First-principles data

[PBEsol] cubic CoO (space group F-43m), up-up-down-down antiferromagnetic order (remark: doubtful): net magnetic moment μ = 0.00 μB per atom
[PBEsol] Ta4RhSi (space group I422): formation energy = -0.45 eV/atom
[PET-OMat-S (machine-learned potential)] rhombohedral AlMgAg2Sc4 (space group R-3m): formation energy = -0.24 eV/atom
[PBEsol] monoclinic V2WO6 (space group C2), spin-restricted: calculated electronic band gap = 0.00 eV
[r2SCAN] hexagonal Y2O3 (space group P-3m1): cell volume per atom = 13.5 A^3/atom [measured: Y2O3 (Ia-3): volume 15.07 Å³/atom (298 K, diffraction)]
[rVV10] monoclinic C8H10 (space group P21/c), pressurized to 2 GPa (remark: doubtful): reciprocal of the direction-averaged inverse hole effective mass = 3.777 m_0
[r2SCAN] tetragonal MoTa6 (space group I4/mmm), -1.5% (110) biaxial strain: N(E) within ~0.2 eV of EF = 1.117 states/eV per atom, strain energy = 7.103 meV atom⁻¹, half-trace of the in-plane stress tensor (compression negative) = -4.388 GPa
[HSE03] tetragonal Ga2AgPd (space group P4/mmm): lowest ω_opt(Γ) (< 0 if imaginary) = 61.56 1/cm
[PBEsol] tetragonal La2Sb4O8BrCl (space group I4/mmm): C33 = 91.46 GPa, C44 = 17.11 GPa, νH = 0.296, polycrystalline longitudinal elastic wave velocity vl = 4.409 km/s, S-wave velocity of the polycrystalline material = 2.371 km/s, θD from elastic constants = 309.4 K
[SevenNet-l3i5 (machine-learned potential)] hexagonal CrNb3 (space group P63/mmc): incompressibility = 202 GPa
[PBEsol] hexagonal Sr2Zn2GeSn (space group P-6m2): length of lattice vector a = 4.450 Å, c = 8.939 Å, mass density = 5.386 g cm⁻³, ⟨dNN⟩ = 2.831 Å
[M08-HX] rhombohedral Sb2Se2Te (space group R3m): calculated electronic band gap = 2.29 eV
[HSE06] trigonal Cu3Al3SeS5 (space group P31m): formation energy = -0.83 eV/atom
[HSE06] SrAgAs (space group P-6m2): incompressibility = 52 GPa
[rSCAN] rhombohedral Sn2Os3Nb2 (space group R3m): calculated electronic band gap = 0.24 eV
[HISS+SOC] orthorhombic CuAgIr4 (space group Amm2), uniaxial strain ε = -2.4% along [010]: N(E) within ~0.2 eV of EF = 0.533 states/eV per atom